Computed values

V2GaC [P63/mmc], Se substituting for C, 1 in 8 by DFT-r2SCAN -> substitution energy 4.05 eV
delta′-Ti2N, substitutional Rh on the Ti site, 1 in 20 by DFT-HSE06 -> substitution energy 2.14 eV
WMo3Se4Te4, sheet by DFT-HSE06 -> lattice constant a 3.398 Å, lattice constant b 11.78 Å, height between the outermost atoms 3.456 Å
Pd2Ge2S4TeSe [Cm] by MACE-MPA-0 (machine-learned potential) (remark: doubtful: it includes the strain energy of another functional's geometry) -> energy of mixing from PdGeS2Se and PdGeS2Te in the C2/m structure -1.604 meV/atom
Ga4N3P, slab model of the (11-20) surface, about 8 Å thick (on the ordered crystal's own axes) by DFT-HSE06 -> computed band gap 1.27 eV
ordered MgTe0.25Se0.75 [No. 221] by DFT-r2SCAN -> median energy of the optical transitions 5.891 eV, energy of mixing from MgSe and MgTe in the Fm-3m structure 47.25 meV/atom
La3SeO3 [No. 148], substitutional N on the O site, 4.17% N by DFT-PBEsol -> net spin moment of the cell 1 μB, largest spin moment on one atom 0.009 μB
Al6As5Sb [No. 115], substitutional Te on the As site (site 3 of 3), 1 in 20 by DFT (LDA) -> computed widest gap near the Fermi level 1.035 eV, computed gap between filled and empty levels 0.000 eV
scheelite ScVO4, substitutional Cr on the vanadium site, 1 in 4 by HSE12s (remark: doubtful) -> computed widest gap near the Fermi level 3.046 eV; vs measured: undoped ScVO4 (I41/amd): optical gap 3.49 eV (77 K, lowest band of the luminescence excitation spectrum)
famatinite Cu3SbS4 [No. 121], substitutional I on the S site, 1 in 16 by DFT-r2SCAN -> lattice constant a 5.426 Å, lattice constant c 10.87 Å, mean distance from the doped site to its 4 nearest neighbours 2.802 Å, change in volume per atom 3.261 %
Sc4RuCo [I422], neutral Co vacancy, 24-atom cell, from the pure elements by BEEF-vdW (remark: doubtful: it includes the strain energy of another functional's geometry) -> formation energy 1.45 eV
BaPdZnSb2 [No. 67], substitutional Bi on the Sb site (4-fold site), 1 in 12 by HISS -> density of states within about 0.4 eV of the Fermi level 0.198 states/eV per atom